Simulation summary

argutite (GeO₂); an optimally tuned hybrid with spin-orbit coupling; theoretical band gap Eg 4.67 eV; vs experiment: band gap 4.68 eV (rutile, 10 K, optical absorption)
NaMgSb in P63mc; r2SCAN meta-GGA; theoretical band gap Eg 1.25 eV
SrLu₂PtO₅ in P4/mbm, tetragonal; HSE06 hybrid DFT; theoretical band gap Eg 4.37 eV
BrF3 in Cmc21; HSE06 hybrid DFT; theoretical band gap Eg 4.07 eV
TlBr in I4₁md, tetragonal; HSE06 hybrid DFT; theoretical band gap Eg 3.23 eV; vs experiment: TlBr (cubic, Pm-3m): band gap 2.68 eV (298 K)
Li₂SiN₂ in I4̄2d, tetragonal; r2SCAN meta-GGA; theoretical band gap Eg 4.40 eV
Ra₅SnSbI₃ in Cm, monoclinic; HSE06 hybrid DFT; theoretical band gap Eg 0.45 eV
U₂Ag₉Al₈ in R3̄m, rhombohedral; GGA-PBE; theoretical band gap Eg 0.00 eV